Computed values

At the DFT-PBE level, AgTlSe (Pnma, No. 62) shows a volume of 25.4 Å³/atom. In the lab, AgTlSe (Pnma) shows a volume of 25.11 Å³/atom (diffraction).
At the DFT-PBE level, ReGd2B6 (Pmma, No. 51) shows a formation energy of -0.54 eV/atom.
According to DFT-r2SCAN, neodymium arsenate (I41/a, No. 88) (remark: 4f levels left out) has a calculated band gap of 4.90 eV.
According to DFT-HSE06, WScN3 (Pnma, No. 62) has a calculated band gap of 0.47 eV.